First-principles data

magnesite (MgCO3), at the r²SCAN equilibrium geometry by RPA => binding energy per atom relative to free atoms 5.41 eV per atom; vs expt.: cohesive energy 2707.7 kJ/mol (enthalpy of atomisation at 298 K)
CaTe2O5 (P2_1/c, no. 14) by revPBE => volume 20 Å^3/atom; vs expt.: volume 16.87 Å³/atom (293 K, diffraction)
GdSi (Pnma) by DFT-r2SCAN => binding energy per atom relative to free atoms 5.18 eV per atom
CuFeSe2 (copper iron selenide) (P-42m, no. 111) by r2SCAN0 (remark: in its own antiferromagnetic order) => net magnetization 0.0 μ_B/atom
C15 LuFe2 (Fd-3m, no. 227) by DFT-r2SCAN => local spin moment on Lu 0.48 μ_B
PdSe (palladium selenide) (P4_2/mbc, no. 135) by vdW-DF2 => calculated lowest direct bandgap 0.25 eV
In4Se3 (indium selenide) (Pnnm, no. 58) by r2SCAN+rVV10 => a-axis length 12.369 angstrom, b-axis lattice constant 15.302 angstrom, c-axis length 4.099 angstrom; vs expt.: a = 12.308 Å (single crystal, single-crystal X-ray diffraction, on the paper's own axes)
alpha-Bi2Te3 by vdW-DF-cx => volume 34 Å^3/atom; vs expt.: volume 33.95 Å³/atom (diffraction)
W5Si3-type Cr5Si3 by vdW-DF-cx => net magnetization 0.0 μ_B/atom
CsInCl3 (I4/m) by r2SCANh => a-axis length 17.080 angstrom, c-axis length 11.096 angstrom
colquiriite LiCaAlF6 by AM05 => elastic stiffness c33 104 GPa, elastic stiffness c44 47.5 GPa, elastic stiffness c66 36.9 GPa
Sc3CrO6 (R-3) by DFT-HSE06 (remark: the highest polar mode's) => TO(Γ) frequency 643 cm^-1
LiGaO2 (Pna21) by r2SCAN+D3 => ε∞ 3.11; vs expt.: electronic permittivity 2.931 (along b, ellipsometry)
rhombohedral TiF3 by vdW-DF3-opt2 => a-axis length 5.539 angstrom, c-axis length 13.568 angstrom; vs expt.: a = 5.426, c = 13.634 Å (VF3 type)
beta-RuP4 (P-1, no. 2) by OFR2 => formation energy -0.5 eV per atom
cubic FeS2 by r2SCAN+D3 => a-axis length 5.375 angstrom; vs expt.: a = 5.42 Å (C2 (pyrite type), diffraction)
EuCd2P2 (europium cadmium phosphide) (P-3m1, no. 164), at the r²SCAN equilibrium geometry by DFT-HSE06 => calculated electronic band gap 0.9 eV; vs expt.: band gap 1.23 eV (4 K, infrared transmission edge)
rock-salt RbH (Fm-3m) by r2SCAN+rVV10 => calculated electronic band gap 3.2 eV; vs expt.: optical gap 4.91 eV (at an unstated temperature, by optical transmission)
olivine Co2SiO4 by DFT-PBEsol => compressional wave velocity vp 6.64 km s⁻¹, transverse speed of sound 3.29 km s⁻¹, T_Debye 508 K; vs expt.: longitudinal speed of sound 7.004 km/s (olivine, single crystal, 298 K, Hill average of single-crystal constants, resonance), transverse speed of sound 3.621 km/s (300 K, isotropic average from elastic moduli), Debye temperature 548 K (single crystal, from elastic constants, mean sound speed from measured single-crystal elastic constants)
KClO4 (Pnma) by PBE0 => static dielectric constant ε0 7; vs expt.: static permittivity 5.9 (295 K, dielectric measurement at 2 MHz)
scheelite-type SrMoO4 by HSE06+D3 (remark: of the electrons alone, at long wavelengths) => refractive index 1.83, refractive index anisotropy (Δn) 0.000563; vs expt.: refractive index 1.91 (at 589 nm)
α-Zn3P2 (P4_2/nmc, no. 137), at the r²SCAN equilibrium geometry by r2SCAN with spin-orbit coupling => calculated electronic band gap 0.7 eV; vs expt.: band gap 1.5 eV
Zr2Ag intermetallic (I4/mmm, no. 139) by r2SCAN+rVV10 => formation energy -0.1 eV per atom
kagome-staircase Ni3V2O8 by r2SCAN0 => calculated lowest direct bandgap 5.41 eV; vs expt.: band gap 2.29 eV (Kagome staircase, single crystal, 300 K, optical absorption)